Calculated properties

With PBEsol, we obtain for CsHgBr₃ (space group P6₃/mmc) a theoretical band gap of 1.58 eV. Measurements on CsHgBr3 (trigonal noncentrosymmetric, P32) find a band gap of 3.0 eV (powder, UV-vis diffuse reflectance).

Calculations on GeSi2O6 (space group C2) (+1% biaxial strain in the (001) plane) with PBE yield a theoretical band gap of 4.33 eV.

With HSE06@PBE, we obtain for Ca2AlTaO6 (space group I4/m) (-1% uniaxial strain along [100]) a theoretical band gap of 5.97 eV.

Calculations on WRuSi₄ (space group C2/m) with PBE yield a theoretical band gap of 0.00 eV.

With mBJ, we obtain for CsGaS₂-mC16 (-1% strain applied along the [010] axis) a theoretical band gap of 4.46 eV.

With PBE, we obtain for zinc-blende ZnS a theoretical band gap of 2.23 eV. In experiments on it, the band gap is 3.6 eV (sphalerite, at Γ).

With PBE+D3(BJ), we obtain for TiPtS₂Se₂ (space group Pm) (remark: doubtful: the gap is so narrow that the bands may be crossed or inverted) a theoretical band gap of 0.14 eV.

With MS2, we obtain for SbTe (space group Fm3̄m) (NaCl-type starting structure) a theoretical band gap of 0.00 eV.

With rev-vdW-DF2, we obtain for WMo₃Se₈ (space group P6̄m2) (+0.5% strain applied along the [11̄00] axis) a theoretical band gap of 0.84 eV.

Calculations on TlAlPAs (space group Pmm2) (external pressure of 1 GPa) with HSE06 yield a theoretical band gap of 0.58 eV.

Calculations on CaSn2ZnO4 (space group I4mm) (+2% biaxial strain in the (001) plane) with HSE06@PBE yield a theoretical band gap of 2.27 eV.

Calculations on TiZr₃O₈ (space group C222) with HSEsol yield a theoretical band gap of 4.43 eV.